Calculated properties

We ran PBEsol on La4Cr4SeS (space group C2/m) (remark: not the ground state; doubtful; without LO-TO splitting) and found that its top optical phonon is 241 cm-1.

When AgGeSb (space group P6_3mc) is calculated with LDA (remark: without LO-TO splitting), the top optical phonon is 152 cm-1.

We ran PET-OMat-S (machine-learned potential) on Zn3Sn2SiP6 (space group C2) (remark: without LO-TO splitting) and found that its top optical phonon is 450 cm-1.

When BaNiZnF6 (space group P312) is calculated with WC (remark: without LO-TO splitting), the top optical phonon is 441 cm-1.

We ran PBEsol on InAlPSb (space group P-4m2) (remark: without LO-TO splitting) and found that its top optical phonon is 371 cm-1.

When RhAlBr6 (space group C2) is calculated with LDA (remark: without LO-TO splitting), the top optical phonon is 326 cm-1.

We ran PBEsol on Y2AuO2 (space group I4/mmm) (remark: without LO-TO splitting) and found that its top optical phonon is 537 cm-1.

When Co2Fe7 (space group P-31m) is calculated with PBEsol (remark: doubtful: the cells may be in different spin or electronic states, so their differences needn't come from the stated change; without LO-TO splitting), the top optical phonon is 309 cm-1.

When Co2PdSn4 (space group R-3m) is calculated with MACE-MPA-0 (machine-learned potential) (remark: without LO-TO splitting), the top optical phonon is 200 cm-1.

When Cd5PbSSe5 (space group R3) is calculated with PET-MAD-S 1.6 (machine-learned potential) (remark: without LO-TO splitting), the top optical phonon is 236 cm-1.

We ran PET-OMAD-S (machine-learned potential) on LaYGaIn (space group F-43m) (remark: without LO-TO splitting) and found that its top optical phonon is 129 cm-1.

We ran r2SCAN+rVV10 on BiIn3Te6 (space group R3m) (remark: without LO-TO splitting) and found that its top optical phonon is 158 cm-1.

When SiGeCl4 (space group Pmn2_1) (biaxially strained by +1% in the (100) plane) is calculated with r2SCAN+D3(BJ) (remark: without LO-TO splitting), the top optical phonon is 609 cm-1.

We ran HSE06 on Nb2V3Al (space group R-3m) (+2.4% biaxial strain in the (11-20) plane) (remark: without LO-TO splitting) and found that its top optical phonon is 425 cm-1.

We ran optB88-vdW on SnPbSeTe (space group Pmn2_1) (remark: without LO-TO splitting) and found that its top optical phonon is 163 cm-1.

When Al4CO4 (space group Cmc21) (-0.5% biaxial strain in the (001) plane) is calculated with PBEsol (remark: without LO-TO splitting), the top optical phonon is 898 cm-1.

When Si4S7O (space group P1) (at the lattice parameters of Ge4S7O) is calculated with MACE-MPA-0 (machine-learned potential) (remark: without LO-TO splitting), the top optical phonon is 897 cm-1.

When AuIn2 (space group Fm-3m) (under uniaxial strain of -0.75% in the [110] direction) is calculated with CHGNet 0.3.0 (machine-learned potential) (remark: without LO-TO splitting), the top optical phonon is 69 cm-1.

We ran MACE-MPA-0 (machine-learned potential) on CrAl2 (space group P6/mmm) (remark: without LO-TO splitting) and found that its top optical phonon is 429 cm-1.

We ran r2SCAN on Hf3Ti2In (space group Cmmm) (remark: without LO-TO splitting) and found that its top optical phonon is 232 cm-1.

We ran r2SCAN on CaAgPO4 (space group I-4) (remark: without LO-TO splitting) and found that its top optical phonon is 1009 cm-1.

When BaPtSi3 (space group I4mm) is calculated with HSE06 (remark: without LO-TO splitting), the top optical phonon is 350 cm-1.

When La2AgIn3 (space group P3m1) is calculated with PBEsol (remark: without LO-TO splitting), the top optical phonon is 157 cm-1.

When InGaPSb (space group P3m1) (biaxially strained by -3% in the (0001) plane) is calculated with PBEsol (remark: without LO-TO splitting), the top optical phonon is 306 cm-1.

We ran SevenNet-0 (machine-learned potential) on TaNbBi2O10 (space group Amm2) (remark: without LO-TO splitting) and found that its top optical phonon is 808 cm-1.

We ran PBEsol on tiemannite (HgSe) (remark: without LO-TO splitting) and found that its top optical phonon is 123 cm-1. In the lab, HgSe (F-43m) shows a highest zone-centre phonon of 132 cm⁻¹ (far-infrared reflectivity).

When BeZn2CdTe4 (space group P-42m) is calculated with PBEsol (remark: without LO-TO splitting), the top optical phonon is 418 cm-1.

We ran HSE06 on ZrGaAl2 (space group I4/mmm) (at p = 5 GPa) (remark: without LO-TO splitting) and found that its top optical phonon is 320 cm-1.

When Pd2AuZn3 (space group P4/mmm) (+1.5% biaxial strain in the (001) plane) is calculated with PBEsol (remark: without LO-TO splitting), the top optical phonon is 201 cm-1.

When SrMg4Sc (space group F-43m) (+2.4% uniaxial deformation along [110], cell otherwise fixed) is calculated with r2SCAN (remark: without LO-TO splitting), the top optical phonon is 312 cm-1.

We ran PBEsol on ZrTa2W3 (space group P4/mmm) (remark: without LO-TO splitting) and found that its top optical phonon is 210 cm-1.

When Eu2FeH6 (space group Fm-3m) (biaxially strained by +1% in the (001) plane) is calculated with PBEsol (remark: without LO-TO splitting), the top optical phonon is 1596 cm-1.